Benchmark for Sr5NbN5 (Pbcm)

### Volume
| source | value | notes |
|---|---|---|
| hybrid DFT (HSE06) | 19.33 Å³/atom | calculated |
| DFT (r2SCAN) | 19.14 Å³/atom | calculated |
| expt. | 19.22 Å³/atom | diffraction |